Calculated properties

In3Ga5Sb8 in No. 6 by PBE => a-axis lattice constant 7.819 angstrom, b-axis lattice constant 4.509 angstrom, lattice constant c 14.95 angstrom
BiSbSe3, I substituting for Se (next to 3 Sb) in a sheet, 1 in 21 by PBEsol => a-axis lattice constant 4.102 angstrom, thickness d from the bottommost to the topmost atom 7.206 angstrom, average bond length at the dopant site (3 nearest neighbors) 3.188 angstrom, ΔA_atom/A_atom 2.265 %
fluorite-type Al2Cu in Fm-3m, Zn substituting for Al, 1 in 16 by r2SCAN => a-axis lattice constant 5.730 angstrom, average bond length at the dopant site (4 nearest neighbors) 2.500 angstrom, relative change in mean atomic volume -0.148 %
YCo3B2 in No. 191 by PBE => a-axis lattice constant 5.007 angstrom, lattice constant c 3.004 angstrom; vs measured: a = 5.032, c = 3.025 Å (X-ray diffraction)
LiCdC12 in No. 191, Pb-for-Cd substitution, 1 in 4 by PBEsol => a-axis lattice constant 4.283 angstrom, lattice constant c 10.28 angstrom, relative change in mean atomic volume -3.572 %
GaB2AsSb2 in No. 156, Si-for-B substitution (next to 3 As and 1 Sb), 1 in 8 by PBE => a-axis lattice constant 3.896 angstrom, lattice constant c 9.613 angstrom, average bond length at the dopant site (4 nearest neighbors) 2.548 angstrom, relative change in mean atomic volume 4.427 %
Na2Mg2SbAs in No. 51, Ge-for-Sb substitution, 1 in 4 by PBEsol => a-axis lattice constant 6.300 angstrom, b-axis lattice constant 6.271 angstrom, lattice constant c 7.419 angstrom, average bond length at the dopant site (9 nearest neighbors) 3.003 angstrom, relative change in mean atomic volume -1.807 %
B1 sodium hydride, Cd-for-Na substitution, 1 in 16 by PBEsol => a-axis lattice constant 4.785 angstrom, average bond length at the dopant site (6 nearest neighbors) 2.297 angstrom, relative change in mean atomic volume -0.365 %
TaSnSe4 in No. 10, In-for-Sn substitution, 1 in 4 by PBE+D3(BJ) => a-axis lattice constant 5.918 angstrom, b-axis lattice constant 3.630 angstrom, lattice constant c 6.746 angstrom, average bond length at the dopant site (6 nearest neighbors) 2.759 angstrom, relative change in mean atomic volume -0.053 %
Ni2GeSi in P21/m by PBE => a-axis lattice constant 5.292 angstrom, b-axis lattice constant 3.407 angstrom, lattice constant c 5.764 angstrom, calculated density 6.971 g/cc, avg. NN distance rNN 2.317 angstrom, β (conventional cell) 90.02 degrees
A15 Nb3Sn in Pm-3n, As substituting for Sn, 1 in 8 by r2SCAN => a-axis lattice constant 5.280 angstrom, average bond length at the dopant site (12 nearest neighbors) 2.877 angstrom, relative change in mean atomic volume -1.201 %
HfTiN2 in P4/mmm, Zr substituting for Ti, 25% Zr by PBEsol => a-axis lattice constant 3.119 angstrom, lattice constant c 4.407 angstrom, average bond length at the dopant site (6 nearest neighbors) 2.257 angstrom, relative change in mean atomic volume 2.613 %
In2BrI in Amm2, Se substituting for Br, 1 in 6 by PBE => a-axis lattice constant 4.644 angstrom, b-axis lattice constant 4.850 angstrom, lattice constant c 12.72 angstrom, mean nearest-neighbor distance dNN of the dopant site 2.785 angstrom, relative change in mean atomic volume -3.059 %
PbSe, sheet by r2SCAN => a-axis lattice constant 4.384 angstrom, avg. NN distance rNN 2.792 angstrom, thickness d from the bottommost to the topmost atom 2.818 angstrom, mean separation ⟨d⟩ between selenium and its 5 closest neighbors 3.039 angstrom
HfSeTe in No. 156 by PBE+D3(BJ) => a-axis lattice constant 3.796 angstrom, lattice constant c 19.13 angstrom
InAl3O6 in No. 146, Mg-for-In substitution, 1 in 4 by PBE => a-axis lattice constant 4.982 angstrom, lattice constant c 13.43 angstrom, average bond length at the dopant site (6 nearest neighbors) 2.126 angstrom, relative change in mean atomic volume -1.175 %